According to PBEsol, Fe3RuP4 in C2 has a bulk elastic modulus of 220 GPa.
At the r2SCAN level, C$_2$Sc$_3$Y$_3$ in C2 shows a bulk elastic modulus of 63 GPa.
According to PBEsol, AsGa$_5$NP$_3$ in R3m has a bulk elastic modulus of 88 GPa.
According to EAM (force field), AgAl6 in I4/mmm has a bulk elastic modulus of 85 GPa.
At the rigid-ion Morse (force field) level, dinickel orthosilicate spinel shows a bulk elastic modulus of 201 GPa. As measured, it has a bulk modulus of 227 GPa (single crystal, single-crystal X-ray diffraction in a diamond cell).
According to PBEsol, Br$_5$CsMgRb$_2$ in Immm has a bulk elastic modulus of 16 GPa.
According to PBEsol, AlCo$_2$Mg in I4/mmm has a bulk elastic modulus of 149 GPa.
At the PBEsol level, HgSTe$_3$Zn$_3$ in P3m1 shows a bulk elastic modulus of 50 GPa.
According to PET-MAD-S 1.6 (machine-learned potential), ClIPSbSr$_4$ in P2/m has a bulk elastic modulus of 28 GPa.
At the PET-OMat-S (machine-learned potential) level, PtSeSn in Pca2$_1$ shows a bulk elastic modulus of 104 GPa.
According to PBEsol, Au$_8$TaZr in Cmmm (remark: doubtful: it relaxed to a cell whose proportions differ from the given one's by over 8%) has a bulk elastic modulus of 170 GPa.
At the LDA level, SbAsP6 in R3 shows a bulk elastic modulus of 45 GPa.
At the PET-OMat-S (machine-learned potential) level, Nb4Ru5Ni in C2/m shows a bulk elastic modulus of 228 GPa.
At the PBEsol level, VW$_8$ in I4/mmm shows a bulk elastic modulus of 310 GPa.
According to PBEsol, InNbTi$_2$ in P4/mmm has a bulk elastic modulus of 121 GPa.
According to PET-MAD-S 1.6 (machine-learned potential), Cd2SnSiP4 in Ama2 has a bulk elastic modulus of 66 GPa.
At the MACE-MPA-0 (machine-learned potential) level, Co$_3$Mo$_2$NiSi$_6$ in Pm shows a bulk elastic modulus of 185 GPa.
According to MACE-MPA-0 (machine-learned potential), BHf$_2$Ir$_6$ in Fm$\bar{3}$m has a bulk elastic modulus of 298 GPa.
According to PBEsol, As$_2$GaIn$_2$Sb in P$\bar{3}$m1 has a bulk elastic modulus of 67 GPa.
At the PET-OMAD-S (machine-learned potential) level, As$_2$Ba$_4$NPZn$_2$ in Pm shows a bulk elastic modulus of 36 GPa.
At the PBEsol level, Br$_2$Cl$_4$Cs$_2$Sn in I4/mmm shows a bulk elastic modulus of 11 GPa.
At the MACE-MPA-0 (machine-learned potential) level, IrMn$_2$N in P$\bar{6}$m2 shows a bulk elastic modulus of 272 GPa.
According to PET-OMat-S (machine-learned potential), La$_6$S$_2$SbTe$_3$ in C2/m has a bulk elastic modulus of 58 GPa.
At the MACE-MPA-0 (machine-learned potential) level, AgGe2As3 in Cc shows a bulk elastic modulus of 49 GPa.
According to MACE-MPA-0 (machine-learned potential), TiNbMn4 in P-3m1 has a bulk elastic modulus of 181 GPa.
At the PET-MAD-S 1.6 (machine-learned potential) level, Al$_5$As$_6$Ga$_3$Sb$_2$ in R3m shows a bulk elastic modulus of 61 GPa.
According to PBEsol, As$_2$CoHfY in P6$_3$mc has a bulk elastic modulus of 124 GPa.
According to vdW-DF-cx, CdS$_2$Zn in I$\bar{4}$2d has a bulk elastic modulus of 66 GPa.
At the LDA level, Pt$_2$Ta in I4/mmm shows a bulk elastic modulus of 292 GPa.
At the MACE-MPA-0 (machine-learned potential) level, Ag$_3$Au$_4$Sn$_2$ in C2/m shows a bulk elastic modulus of 82 GPa.
At the PBEsol level, In$_2$N$_3$Sc in Immm shows a bulk elastic modulus of 189 GPa.
At the PET-MAD-S 1.6+D3(BJ) (machine-learned potential) level, GaInSe$_2$Te$_2$ in P1 shows a bulk elastic modulus of 31 GPa.